[r²SCAN+rVV10] orthorhombic lanthanum magnesium iodide LaMgI5 (Cmcm): average volume per atom = 38 Å³/atom
[r²SCAN+rVV10] rhombohedral Ba3NiRh intermetallic (R3m): average volume per atom = 39 Å³/atom
[r2SCAN] orthorhombic magnesium platinum oxide MgPt3O6 (Cmmm): average volume per atom = 11 Å³/atom
[PBE] hexagonal Gd3Sc3Pd2Ag intermetallic (P-62m): average volume per atom = 24 Å³/atom
[r²SCAN+rVV10] tetragonal yttrium bismuth oxide YBiO4 (I41/amd): average volume per atom = 15 Å³/atom
[r2SCAN] triclinic Rb2Li2SiO4 (P-1): average volume per atom = 16 Å³/atom
[PBEsol] ZnAl2O4 spinel (Fd-3m): average volume per atom = 9 Å³/atom; vs experiment: volume = 9.46 Å³/atom (diffraction)
[r2SCAN] orthorhombic barium palladium hydride Ba2Pd2H (Amm2): average volume per atom = 24 Å³/atom
[r²SCAN+rVV10] Li2BeS2 (P-4m2): average volume per atom = 15 Å³/atom
[PBEsol] tetragonal Sc2Rh4PtB2Te (P4/mbm): average volume per atom = 14 Å³/atom
[r2SCAN] Rb3BaH5 (P-3m1): average volume per atom = 24 Å³/atom
[r2SCAN] orthorhombic Y5AgSn2 intermetallic (Cmcm): average volume per atom = 28 Å³/atom
[HSE06] Al2CO (Pmc21): average volume per atom = 11 Å³/atom
[r2SCAN] hexagonal Cs2Pt3CdTl4 intermetallic (P63/mmc): average volume per atom = 30 Å³/atom
[r²SCAN+rVV10] triclinic TaS2Br2 (P-1): average volume per atom = 24 Å³/atom
[r2SCAN] rhombohedral CaSm2CF4 (R-3m): average volume per atom = 15 Å³/atom
[r²SCAN+rVV10] rhombohedral sodium scandium zirconium telluride NaScZrTe4 (R3m): average volume per atom = 29 Å³/atom
[r2SCAN] orthorhombic LaCoNi4 intermetallic (Cmmm): average volume per atom = 14 Å³/atom
[r2SCAN] cubic Cs2Mg2(SO4)3 (P213): average volume per atom = 14 Å³/atom
[r2SCAN] trigonal cesium lanthanum copper antimonide CsLaCu2Sb2 (P-3m1): average volume per atom = 30 Å³/atom
[r²SCAN+rVV10] trigonal rubidium radium oxide Rb2RaO2 (P-3m1): average volume per atom = 25 Å³/atom
[PBE] BaTh2Au2Si4 (P-6m2): average volume per atom = 23 Å³/atom
[r²SCAN+D4] tetragonal copper aluminum telluride CuAlTe2 (P-4m2): average volume per atom = 27 Å³/atom
[r2SCAN] trigonal Pt3Au2 intermetallic (P-3m1): average volume per atom = 16 Å³/atom
[r2SCAN] LuCuIn (P-62m): average volume per atom = 20 Å³/atom
[PBE0] rhombohedral lithium calcium oxide Li2Ca2O3 (R-3m): average volume per atom = 11 Å³/atom
[r2SCAN] tetragonal niobium platinum silicide NbPt5Si (P4/mmm): average volume per atom = 16 Å³/atom
[r2SCAN] CoAl12 (I4/mmm): average volume per atom = 15 Å³/atom
[r2SCAN] orthorhombic HgSO4 (Pmn21): average volume per atom = 13 Å³/atom; vs experiment: volume = 12.65 Å³/atom (diffraction)
[r2SCAN] rhombohedral magnesium aluminum selenide MgAl2Se4 (R-3m): average volume per atom = 25 Å³/atom
[r²SCAN+rVV10] orthorhombic copper beryllium bromide CuBeBr3 (C222): average volume per atom = 23 Å³/atom
[r²SCAN+U] orthorhombic thallium bismuth molybdenum oxide TlBiMoO6 (Fmm2): average volume per atom = 15 Å³/atom